Simulation summary

compound  space group  system  method  remark  result  experiment
PdAuIn2  P-3m1  -  GGA-PBEsol  without LO-TO splitting  highest zone-center phonon 196 cm⁻¹  -
Sr3VPO8  R3m  -  SevenNet-0 (machine-learned potential)  without LO-TO splitting  highest zone-center phonon 992 cm⁻¹  -
Ba₂Sr₂InGa₃Al₄  I4mm  strained +4.5% in shear between [110] and [001]  MACE-MPA-0 (machine-learned potential)  without LO-TO splitting  highest zone-center phonon 226 cm⁻¹  -
Cd₃In₂O₆  R3m  in the unit cell of Mg₃In₂O₆  DD-r²SCANH  -  calculated smallest direct gap 2.211 eV  -
VRuIr2O8  Immm  -  MN15-L  doubtful: the cells may be in different spin or electronic states, so their differences needn't come from the stated change  magnetic moment 0.1 μB per atom  -
SrAuP  P-6m2  -  r²SCAN  -  formation energy -1.0 eV per atom  -
BeCu₂SnS₄  I-4  -  r²SCAN  -  formation energy -0.6 eV per atom  -
Ruddlesden-Popper Sr2TiO4  I4/mmm  -  rigid-ion Morse (force field)  without LO-TO splitting  highest zone-center phonon 691 cm⁻¹  highest zone-centre phonon 578 cm⁻¹ (powder, Raman)
SrZrSi₂O₇  C2  under biaxial strain of +2% in the (001) plane  HSEsol  -  calculated band gap 6.2 eV  -
CoNi₅  P-62m  -  GGA-PBEsol  -  bulk modulus 232 GPa  -
RbLi₂InBr₄Cl₂  P-1  -  PET-MAD-S 1.6 (machine-learned potential)  -  bulk modulus 16 GPa  -
WO3  P-421m  -2.25% biaxial strain in the (100) plane, other dimensions held  TM  doubtful: the cells may differ in a second way, such as a distortion that only some of them made, so their differences needn't come from the stated change  calculated band gap 1.5 eV  unstrained WO3 (phase not stated): band gap 2.6 eV (direct)